Formula	Symmetry	Case	measured	Theory	Result
Ag₃PrTe₃	R3̄, no. 148	-	-	r²SCAN	ΔH_f -0.69 eV atom⁻¹
LaSeF	P63/mmc	-	-	r²SCAN	ΔH_f -3.35 eV atom⁻¹
HfTaC2	R-3m	(10-14) surface	-	BEEF-vdW, on RPBE's structures	ΔE_ads of H* (DFT, BEEF-vdW) 0.15 eV
HgTe	F-43m	(100) surface	HgTe (F-43m): ionisation energy 5.5 eV (photoelectric threshold)	r2SCAN+rVV10	IP 5.11 eV
dimorphite (tetraarsenic trisulfide)	-	-	-	r2SCAN+rVV10	shear modulus 7 GPa; Young's modulus 17 GPa
Tl3Mg2F7	I4/mmm	-	-	r²SCAN	cell volume per atom 15.2 A^3/atom
Ti₅C₄N	R3̄m, no. 166	-	-	r²SCAN	net magnetization 0.00 μB per atom
Ni₁₄Ca₃Si	Cmmm, no. 65	-	-	r²SCAN	ΔH_f -0.18 eV atom⁻¹
Al₂Co₃Si	P4/mmm, no. 123	-	-	r²SCAN	density 6.50 g/cm^3; energy above the convex hull of competing phases 10 meV per atom; cohesive energy (E_coh) 4.86 eV atom⁻¹; Fermi-level density of states 0.34 per eV per atom
La₂CaSe₄	I4̄2d, no. 122	-	-	evGW0	calculated band gap 3.48 eV
Th5Tc3	P63/mcm	(10-11) surface	-	r2SCAN+rVV10	surface formation energy 1.41 J m-2
BST50 (BaSrTi₂O₆)	P4/mmm, no. 123	-	-	r2SCAN+rVV10	ΔH_f -3.50 eV atom⁻¹
cuspidine-type Ga₂Gd₄O₉	-	-	-	HSE	ΔH_f -3.05 eV atom⁻¹
ZnGeAsP	Cc, no. 9	-	-	G₀W₀@r2SCAN (with r2SCAN's spin-orbit coupling added)	calculated minimum direct band gap (G0W0+SOC) 1.66 eV; calculated ΔE_g (direct minus fundamental, SOC-corrected G0W0) 0.02 eV
Ba₄O₃	R3̄m, no. 166	-	-	optB88-vdW	ΔH_f -2.38 eV atom⁻¹
barium orthotitanate (Ba₂TiO₄)	I4/mmm, no. 139	-	Ba2TiO4 (P21/c): formation enthalpy -2243 kJ/mol	r2SCAN+rVV10	ΔH_f -3.36 eV atom⁻¹
Zn₂MgN₂	P3̄m1, no. 164	-	-	r²SCAN	cell volume per atom 10.8 A^3/atom
YCrO4	I41/a	-	bulk modulus 151 GPa (powder, XRD in diamond-anvil cell)	r²SCAN	bulk modulus B 155 GPa
rock-salt tin arsenide	-	-	-	r²SCAN	shear modulus 43 GPa; Young's modulus 108 GPa
antimony telluride (Sb₂Te₃)	P3̄m1, no. 164	(0001) surface	-	r2SCAN+rVV10	surface formation energy 0.15 J m-2
Sc₂SiSe	I4₁/amd, no. 141	-	-	HSEsol	net magnetization 0.00 μB per atom
Zr₆Sb₂N	C2/m, no. 12	-	-	r²SCAN	shear modulus 59 GPa; Young's modulus 154 GPa
Y4HfN5	Immm	-	-	r²SCAN	shear modulus 142 GPa; Young's modulus 340 GPa
MgAg₂SiSe₃S	Cm, no. 8	-	-	r²SCAN	density 4.60 g/cm^3; energy above the convex hull of competing phases 54 meV per atom; cohesive energy (E_coh) 3.47 eV atom⁻¹